DFT (r2SCAN) predicts that NiPdO (space group No. 123) has a G of 38.4 GPa, a Young's modulus of 107 GPa, a Poisson ratio (ν) of 0.39, a mass per unit volume of 8.67 g/cm^3, an incompressibility K of 168 GPa and a universal anisotropy index A^U of 5.4.

DFT (r2SCAN) gives strontium stannate (space group No. 63) a volume per atom of 13.2 Å³ per atom. Experiment gives SrSnO3 (Pnma) a volume of 13.13 Å³/atom (diffraction).

r2SCAN+rVV10 gives Tl3Nd2DyTe6 (space group No. 12) a shortest Dy–Te bond length of 3.09 angstrom, a shortest Nd–Te bond length of 3.17 angstrom and a shortest Tl–Te bond length of 3.42 angstrom.

DFT (r2SCAN) predicts that YMnZn11 (space group No. 12) has an average Bader charge of Y of 1.63 e, an average Bader charge of Mn of 0.28 e and an average Bader charge of Zn of -0.17 e.